First-principles data

## W2AlInO8 in P-3m1
r²SCAN results
volume: 16.4 Å³/atom

## Cs3In4Sb4 in I4/mmm
r²SCAN+rVV10 results
volume: 38.2 Å³/atom

## BiAu2Na in P6/mmm
r²SCAN+rVV10 results
volume: 33.0 Å³/atom

## AlSrSiH in P3m1
HSE results
volume: 19.0 Å³/atom

## MnF2 in P42/nmc
r²SCAN+U results
volume: 11.7 Å³/atom
measured: MnF2 (P42/mnm): volume 13.10 Å³/atom (diffraction)

## MoZrO2Cl4 in C2/m
r²SCAN+D4 results
volume: 21.2 Å³/atom

## Sn2GaBr5 in P-1
r²SCAN results
volume: 32.5 Å³/atom

## GaZnNi3Ge in P-6m2
r²SCAN results
volume: 13.8 Å³/atom

## Rh2Ba in Fd-3m
r²SCAN results
volume: 20.2 Å³/atom

## Bi3TlPt2 in Pm
r²SCAN results
volume: 26.7 Å³/atom

## SnO2H2 in Fdd2
r²SCAN+rVV10 results
volume: 11.9 Å³/atom

## PbAuCa2 in P4/mmm
r²SCAN results
volume: 26.5 Å³/atom

## Sc2Se2S in R-3m
r²SCAN+rVV10 results
volume: 22.9 Å³/atom

## Be2ZnP2 in R3m
r²SCAN results
volume: 14.9 Å³/atom

## Mg3SiN in Pm-3m
r²SCAN+rVV10 results
volume: 15.0 Å³/atom

## CdMnCaP2 in P21/m
r²SCAN+rVV10 results
volume: 20.7 Å³/atom

## LiNaTe2 in Pmma
r²SCAN+rVV10 results
volume: 28.8 Å³/atom

## CaKBr2Cl in Cmcm
r²SCAN+rVV10 results
volume: 29.8 Å³/atom

## NbTa2S3Cl3 in P3m1
vdW-DF-cx results
volume: 18.9 Å³/atom

## GaBa2Si3 in P3m1
r²SCAN results
volume: 26.0 Å³/atom

## In4CdRb2As in P4mm
r²SCAN+rVV10 results
volume: 30.2 Å³/atom

## Rb2TeO4 in P4122
r²SCAN results
volume: 19.1 Å³/atom

## BaSr3 in Pm-3m
r²SCAN results
volume: 59.3 Å³/atom

## NbAlO4 in F-43m
r²SCAN results
volume: 23.6 Å³/atom